First-principles data

When NbV3O8 (space group Cm, #8) (spins antiparallel between neighbouring (010) planes) is calculated with DFT (PBE) (remark: doubtful: it includes the strain energy of another functional's geometry), the total energy referenced to the ferromagnetically initialised calculation is 21.58 meV per V atom.
We ran DFT (r2SCAN) on Sn3SiO8 (space group C2/m, #12) ((001)-plane biaxial strain: -0.5%) and found that its mean atomic volume is 10.9 Å3/atom.
We ran DFT (r2SCAN) on Pb5C3Ge2 (space group P3m1, #156) (under 1.5 GPa) and found that its near-Fermi-level density of states (DOS, window half-width ≈ 0.2 eV) is 0.199 states/eV per atom.
We ran rigid-ion Morse (force field) on argutite (germania) ((001)-plane biaxial strain: +1%) and found that its elastic strain energy is 2.826 meV per atom and its direction-averaged in-plane stress σip (positive for tension) is 4.701 GPa.
We ran DFT (PBE) on In2AlSb2As (space group P3m1, #156) ((0001)-plane biaxial strain: +2.4%) and found that its elastic strain energy is 10.39 meV per atom and its direction-averaged in-plane stress σip (positive for tension) is 2.087 GPa.
We ran CHGNet 0.3.0+D3(BJ) (machine-learned potential) on Sb2S3 (space group Pnma) and found that its mean atomic volume is 21.7 Å3/atom. Experimentally, Sb2S3 (Pnma) has a volume of 24.37 Å³/atom (diffraction).
We ran DFT (r2SCAN) on Mg5Se4Te (space group I-4m2, #119) and found that its volumetric mass density is 3.404 g cm⁻³, its average nearest-neighbor distance is 2.601 angstrom, its unit-cell parameter a is 4.282 angstrom, its c-axis length is 30.06 angstrom and its Mg-site bond length averaged over the 4 nearest neighbours is 2.618 angstrom.
When Ga2SeS (space group P-6m2) is calculated with HSE06@PBE, the calculated smallest direct gap is 1.766 eV.